First-principles data

NiS (space group P-3m1), neutral S vacancy, 36-atom cell | PBEsol | average outward breathing displacement of the defect's nearest neighbours: 0.107 Å | displacement d_max of the most displaced host atom: 0.203 Å
scheelite-type HfSiO4 (space group I41/a), (001) surface, 10.5 Å film | RPBE | ionisation energy: 7.19 eV
orthorhombic PtGe | LDA (remark: doubtful: it includes the strain energy of another functional's geometry) | ΔHf: -0.43 eV/atom [expt.: formation enthalpy -91 kJ/mol (by direct synthesis calorimetry)]
Cd2HgSTe2 (space group Imm2), (010) surface, 6.7 Å film | r2SCAN | surface energy: 0.28 J/m²
rock-salt ZrN (space group Fm-3m) | LDA (VWN) | density of states N(E) averaged over approximately EF ± 0.2 eV: 0.338 states/eV per atom | average electron speed at the Fermi level: 10.11 10⁵ m/s
trigonal InGaAlSb3 (space group P3m1), (11-20) surface plane, d_slab = 4.5 Å | PET-OMAD-S+D3(BJ) (machine-learned potential) | surface energy: 0.66 J/m²
monoclinic BiSbTe3 (space group C2/m) | vdW-DF-C09 | ΔHf: -0.18 eV/atom
Nb2W3C2N3 (space group P-6m2), O substituting for C, 1 in 8 | PBE | cell parameter a: 2.937 Å | cell parameter along the c axis: 14.38 Å | average distance from the dopant site to its 6 nearest neighbors: 2.261 Å | relative variation of the volume per atom: 0.071 %
Sn3Ge5S4Se4 (space group Pm), sheet, 2 layers | rev-vdW-DF2 (remark: doubtful) | electron affinity χ: 4.52 eV
wurtzite CdS (space group P63mc), (10-10) surface plane, d_slab = 10.7 Å | PBE+D3(BJ) | calculated smallest direct gap: 1.646 eV [expt.: bulk CdS (hexagonal (wurtzite), P63mc): band gap 2.44 eV (powder, UV-Vis diffuse reflectance)]
monoclinic ordered LiGa0.5Al0.5O2 (space group C2/m), (010) surface plane, d_slab = 4.3 Å | PBEsol | calculated smallest direct gap: 2.050 eV
ZnSnO3 (space group C2/m), (100) surface, 12.6 Å film | RPBE | ionisation energy: 6.00 eV